Simulation summary

With SevenNet-0 (machine-learned potential), we obtain for IrSi (Pm-3m, No. 221) (remark: doubtful: the cell is unstable against strain in DFT) a shear modulus (Hill average) of 30.21 GPa, a Young's modulus (Hill average) of 87.62 GPa, an elastic constant C11 of 324.5 GPa, an elastic constant C12 of 275.8 GPa, an elastic constant C44 of 34.87 GPa and a Poisson's ratio (Hill average) of 0.450.
Calculations on wurtzite GaAs with LDA yield a volume of 22.3 Å³/atom. In the lab, GaAs (F-43m) shows a volume of 22.59 Å³/atom (diffraction).
With PBE, we obtain for Fe2OF3 (Cmcm, No. 63) (under biaxial strain of -1% in the (001) plane) (remark: not the ground state) a longest distance from Fe to its first shell of neighbours of 2.129 Å and a strain normal to the (001) plane of 0.991 %.
Calculations on HfC (Fm-3m) (on the lattice of TiC) with PBEsol yield a bulk modulus of 548 GPa. As measured, unstrained HfC (B1 NaCl, Fm-3m) has a bulk modulus of 242 GPa (298 K).